Formula	Symmetry	System	Functional	Remark	Result	experiment
In2PSb	R3m, rhombohedral	-	GGA-PBEsol	-	cell parameter a 4.366 Å; c 21.52 Å; volumetric mass density 5.363 g cm⁻³; average distance from each atom to its closest neighbor 2.613 Å; minimum distance between any two atoms 2.540 Å	-
HfZrO4 (HZO)	I4_1/a, tetragonal	neutral hafnium monovacancy, 24-atom cell, μi = μi(pure element)	SevenNet-0 (machine-learned potential)	-	defect formation enthalpy ΔHf 15.8 eV	-
Mg6S2Se3Te	P3m1, trigonal	chlorine at the selenium position (site 1 of 3), 1 in every 12 substituted	GGA-PBEsol	-	substitutional energy 1.0 eV	-
(100)-oriented polar orthorhombic hafnia surface	Pca2_1, orthorhombic	film 10.4 angstroms in thickness	HSE06@PBE	-	theoretical lowest direct bandgap 5.985 eV	bulk HfO2 (monoclinic, P21/c): smallest direct gap = 5.61 eV (powder, 300 K, diffuse reflectance)
Hf2ZrS5Se	Cm	-	PET-OMat-S+D3(BJ) (machine-learned potential)	without LO-TO splitting	maximum zone-center phonon frequency (no LO-TO splitting) 331 cm^-1	-
(110)-oriented cubic gallium(III) nitride surface	-	film 9.7 angstroms in thickness	GGA-PBE	-	ionization energy 5.8 eV	GaN (P63mc): ionisation energy = 7.5 eV (p-type; sum of electron affinity and band gap)
AlInO3	R3c	neutral Al vacancy, 40-atom cell, from the pure elements	SevenNet-l3i5+D3(BJ) (machine-learned potential)	-	defect formation enthalpy ΔHf 11.7 eV	-
magnesium tin oxide MgSn2O3	P2_1/m, monoclinic	(010) slab, film 8.0 angstroms in thickness	MACE-MPA-0 (machine-learned potential)	-	surface formation energy 0.5 J/m2	-
Au-Cu-Sn compound AuCuSn2	P-3m1, trigonal	(11-20) slab, film 8.5 angstroms in thickness	GGA-PBEsol	-	surface formation energy 0.9 J/m2	-
NaTl (sodium thallide)	Pm-3m, cubic	(110) slab, film 13.6 angstroms in thickness	GGA-PBE	-	average DOS within approximately ±0.2 eV of the Fermi level 0.584 states/eV per atom	-
Cu6S5Se	P3m1, trigonal	neutral copper monovacancy (site 6 of 6), 36-atom cell, μi = μi(pure element)	PW91	doubtful: it includes the strain energy of another functional's geometry	defect formation enthalpy ΔHf 0.9 eV	-
tantalum niobium oxide TaNbO5	Pm, monoclinic	zirconium at the tantalum position, 1 in every 4 substituted	GGA-PBEsol	-	theoretical max. energy gap near EF 1.730 eV; theoretical energy of the lowest unoccupied state relative to the highest occupied state 0.000 eV	-
yttrium scandium indium nitride Y3ScIn2N6	Pmmm, orthorhombic	neutral indium monovacancy, supercell of 24 atoms	DFT-LDA	doubtful: the moment doesn't fit the electron count, so bands are partly filled on this k-mesh	net spin magnetic moment per cell 2.699 μB; maximum atom-resolved spin moment 0.604 μB	-
aluminum gallium hydride AlGa3H12	R-3m, rhombohedral	-	AM05	-	largest normal-mode wavenumber at the simulation cell's Brillouin-zone center 1723 cm^-1; alloy formation enthalpy from the Fd-3m parent compounds AlH3 and GaH3 7.464 meV atom⁻¹	-
tantalum vanadium carbide Ta2VC3	Immm, orthorhombic	(001) slab, film 18.6 angstroms in thickness	GGA-PBE	-	work function φ 4.0 eV	-
AsBi2Sb3Se4Te5	-	two-dimensional structure	HSE	doubtful: it includes the strain energy of another functional's geometry	ΔE_mix vs. isostructural 2D Bi3Sb3Se4Te5 and 2D As3Sb3Se4Te5 10.12 meV atom⁻¹	-
CGe6Sn	P3m1, trigonal	neutral germanium monovacancy (site 4 of 6), 32-atom cell, μi = μi(pure element)	MACE-MPA-0 (machine-learned potential)	-	defect formation enthalpy ΔHf 1.6 eV	-
gallium aluminum nitride GaAlN2	P3m1, trigonal	oxygen at the nitrogen position (next to 1 Al and 3 Ga), +0.5% equibiaxial strain parallel to (0001), O doping level 12.5%	GGA-PBE	-	theoretical max. energy gap near EF 2.241 eV; theoretical energy of the lowest unoccupied state relative to the highest occupied state 0.000 eV	-
InNbSe2Te2	P2/m, monoclinic	chlorine at the tellurium position, 1 in every 8 substituted	rev-vdW-DF2	-	average DOS within approximately ±0.4 eV of the Fermi level 0.416 states/eV per atom	-
Hf3SSe7Zr	Cm, monoclinic	two-dimensional structure, 1-layer	PBE+D3(BJ)	-	energy of cleavage 0.4 J/m2	-
(11-20)-oriented As3Ga2In3P2 surface	R3m, rhombohedral	film 4.1 angstroms in thickness	DFT-LDA	doubtful: it includes the strain energy of another functional's geometry	surface formation energy 0.6 J/m2	-
ZrTiO4	I-4m2	Nb substituting for Ti, under -1% of biaxial strain in the (001) plane, 1 in 5	GGA-PBEsol	doubtful	substitutional energy 1.5 eV	-
(11-20)-oriented wurtzite aluminum nitride surface	P6_3mc, hexagonal	film 7.8 angstroms in thickness	HSE06@PBE	-	CBM depth below vacuum 2.6 eV	AlN (P63mc): electron affinity = 1.9 eV
Ag-Li-Zn compound Ag2LiZn	P4/mmm, tetragonal	-	r²SCAN	-	volumetric mass density 7.832 g cm⁻³; average distance from each atom to its closest neighbor 2.707 Å; mean bond length at the Zn site for 8-fold coordination 2.707 Å; mean bond length at the Li site for 8-fold coordination 2.707 Å	-